First-principles data

Formula	Symmetry	Method	Remark	E_f [eV/atom]	experiment
RuNb3CN2	Immm	r2SCAN+rVV10	-	-0.73	-
Ba2SbZnN	P4/mmm	optB88-vdW	-	-0.52	-
B2Al4AsSb5	P3m1	r2SCAN+SOC	-	0.04	-
BAsO4	F-43m	MS0	-	-1.58	-
Ag2KPSe4	I-42m	r2SCAN+D4	-	-0.46	-
KNaLi2Se2	P4mm	SevenNet-l3i5 (machine-learned potential)	-	-1.19	-
Al4Y5La	P4/mmm	PBEsol	-	-0.35	-
Zn2HgBeMg2Te6	C2	MACE-MPA-0 (machine-learned potential)	-	-0.53	-
Al2GaN2P	I-4m2	PET-OMat-S (machine-learned potential)	-	-0.65	-
Al6N2P2SbAs	P1	r2SCAN	-	-0.67	-
CaSrAsI	R3m	PBEsol	-	-1.51	-
Ga4NP2Bi	R3m	rMS-RPBEl	-	0.01	-
GaNi2Mn	P4/mmm	r2SCAN-L	doubtful: it includes the strain energy of another functional's geometry	-0.32	GaNi2Mn (Fm-3m): formation enthalpy = -119 kJ/mol, or -0.309 eV per atom (give or take 0.04, by high-temperature direct reaction calorimetry)
ordered MgMnS1.5Te0.5	Pm	PBEsol	-	-0.78	-
ordered AlP0.4As0.6	I-4m2	r2SCAN-L	-	-0.66	-
CaKSb	P4/nmm	PBEsol	-	-0.79	-
Sn7InPt4	P-43m	r2SCAN	-	-0.48	-
ordered CdSn0.5Si0.5Bi2	I-42m	r2SCAN	-	0.16	-
HgNaFrS2	I-4m2	TPSS	-	-0.79	-
Sn2AuIn2	P3m1	r2SCAN	-	-0.05	-
Zn2CdGe3As6	C2	LDA	doubtful: it includes the strain energy of another functional's geometry	-0.06	-
AlIn5SbAs5	P1	MACE-MPA-0 (machine-learned potential)	-	-0.11	-
TiVMoIr	F-43m	TPSS	-	-0.53	-
Au2Ag2Sr	I4/mmm	HSE06	doubtful: it includes the strain energy of another functional's geometry	-0.36	-